Calculated properties

| Crystal | Space group | Case | Method | Remark | Result | lab value |
|---|---|---|---|---|---|---|
| Nb2Fe3Sn | P63/mmc, hexagonal | double counting: fixed, bands: r2scan, kelvin: 600 | r²SCAN+DMFT at 600 K with a fixed double counting, paramagnetic | - | DMFT-calculated electronic gap of the paramagnet 0.0 eV | - |
| CaBiO(PO4) | P21/c | - | r²SCAN+rVV10 | - | shear modulus G 35 GPa; elastic modulus (E) 92 GPa | - |
| MnFe2O4 | R-3m, rhombohedral | - | the RPA on the spins' coupling (on r²SCAN+U's orbitals) | - | RPA energy difference ΔE = E(AFM) − E(FM) -315 meV per magnetic atom | - |
| Ca5PtSi2(1 0 1) surface | I4/mcm, tetragonal | - | PBEsol | - | γ_surf 0.79 J/m^2 | - |
| Mn(O2)(OH)2·4H2O | C2/c | - | HSE06+D3 | - | largest atom-resolved magnetic moment 2.53 Bohr magnetons; volume magnetization μ0M 0.00 T; energy by which FM order is favored over the best competing order -60 meV per magnetic atom | - |
| InReS3 | P-1, triclinic | - | r²SCAN+rVV10 | - | enthalpy of formation -0.63 eV/atom | - |
| Ti4Fe3Zn5 | P-6m2, hexagonal | - | PBEsol | - | D_calc 7.01 g/cm^3; E_hull (compound itself excluded from the hull) 60 meV atom⁻¹; DOS at EF 0.91 per eV per atom | - |
| Ta2SbO7 | C2/c | - | r²SCAN+rVV10 | - | atomic volume 12.2 Å³/atom | - |
| Ba2InF7 | Pna21, orthorhombic | - | r2SCAN | - | atomic volume 16.1 Å³/atom | - |
| Co2FeGe | Cmcm | - | r2SCAN | - | largest atom-resolved magnetic moment 3.13 Bohr magnetons; volume magnetization μ0M 1.49 T; absolute spin polarisation at the Fermi level 60 %; energy by which FM order is favored over the best competing order 72 meV per magnetic atom | Co2FeGe (Fm-3m): saturation moment per atom = 1.498 μB (polycrystal, saturation magnetization) |
| Zn2Sc2S5 | Cm | - | r²SCAN+rVV10 | - | atomic volume 20.3 Å³/atom | - |
| AgFe2SnC2O4F12 | C2/m | (110) surface | r²SCAN+rVV10 | may be polar | γ_surf 0.45 J/m^2 | - |